Computed values

According to r²SCAN, trigonal Pb₂Cd₃SnS₆ (No. 156) has a directional harmonic mean hole mass ⟨1/mh*⟩⁻¹ of 0.464 m_0 and a 50th-percentile optical transition energy of 3.461 eV. According to r²SCAN, rhombohedral B₇P₃As₂Sb₂ (No. 160) has a cell volume per atom of 14.1 Å3/atom. According to MACE-MPA-0 (machine-learned potential), Li2FeBr5 (Cm) has a G_VRH of 6.08 GPa, an E_VRH of 14.45 GPa, a highest zone-center phonon frequency of the computed cell of 325.9 1/cm, a polycrystalline Poisson's ratio ν (Hill average) of 0.189, a polycrystalline longitudinal sound velocity of 2.206 km/s and a vt (polycrystal) of 1.366 km/s. According to GGA-PBEsol, triclinic Pd₈Ni₃Pt (No. 1) (-1.6% uniaxial strain along [100]) has a mean density of states in a window of roughly ±0.4 eV centred on EF of 1.601 states/eV per atom, a degree of spin polarisation around EF of -42.59 %, a largest atomic spin magnetic moment of 0.936 Bohr magnetons, a strain energy per atom of 1.619 meV atom⁻¹ and a uniaxial stress (+ tensile, − compressive) of -2.258 GPa. According to PET-OMat-S+D3(BJ) (machine-learned potential), monoclinic C₂I₄O₂Pt₂ (No. 15) (at 2 GPa) has a cell volume per atom of 24.3 Å3/atom. According to r²SCAN, cubic ZrCu₃S₄ (No. 215) has a cell volume per atom of 21.3 Å3/atom. At the GGA-PBEsol level, orthorhombic MgB₄ (No. 62) (-1.2% biaxial strain in the (100) plane) shows a cell volume per atom of 8.7 Å3/atom. When unstrained MgB4 (Pnma) is measured, the volume is 9.04 Å³/atom (diffraction). According to SevenNet-l3i5 (machine-learned potential), tetragonal ordered Sn₀.₅Ge₀.₅Se (No. 123) has a cell volume per atom of 25.5 Å3/atom.